Simulation summary

According to DFT-PBEsol, Nb4CN3 in Fmm2, #42 has a V/N of 10.8 A^3/atom.
At the DFT-r2SCAN level, K2RbLaI6 in R3, #146 shows a V/N of 51.6 A^3/atom.
According to DFT-r2SCAN, Ti3W2Si2C7 in R3m has a V/N of 12.2 A^3/atom.
At the PET-OMat-S (machine-learned potential) level, alpha-cristobalite GeO2 shows a V/N of 15.7 A^3/atom. When GeO2 (P42/mnm) is measured, the volume is 9.26 Å³/atom (diffraction).
At the PET-MAD-S 1.6+D3(BJ) (machine-learned potential) level, NaAg4Cl5 in I4/mmm, #139 (uniaxial [001] strain of +0.75%) shows a V/N of 21.1 A^3/atom.
According to DFT-PBEsol, Al3PAsSb in C222, #21 has a V/N of 23.9 A^3/atom.
At the DFT (LDA) level, Cs2KBr3 in P-3m1, #164 shows a V/N of 39.4 A^3/atom.
At the DFT-PBEsol level, Pb5Si3 in Pm, #6 shows a V/N of 32.1 A^3/atom.
According to r2SCAN+D3(BJ)-ATM, W5Ta4 in C2/m, #12 has a V/N of 16.6 A^3/atom.
According to DFT-r2SCAN, hexagonal LiO ((11-20) biaxial strain, ε = +1%) has a V/N of 8.1 A^3/atom. Experimentally, unstrained LiO (P63/mmc) has a volume of 8.47 Å³/atom (diffraction).
According to DFT (LDA), ordered Sn0.375Si0.125Ge0.5 in Cm, #8 has a V/N of 25.6 A^3/atom.
According to PET-OMat-S (machine-learned potential), Li2Ca2AsP in P-4m2 has a V/N of 23.7 A^3/atom.
At the PET-OMAD-S (machine-learned potential) level, BaAg2P2 in I4/mmm, #139 shows a V/N of 20.5 A^3/atom.
At the vdW-DF3-opt1 level, antiferroelectric NaCN shows a V/N of 15.4 A^3/atom.
According to MACE-MPA-0 (machine-learned potential), AlScInN3 in P2/m has a V/N of 11.1 A^3/atom.
At the DFT-PBEsol level, AgAl3P2Se2 in P-4m2, #115 shows a V/N of 22.2 A^3/atom.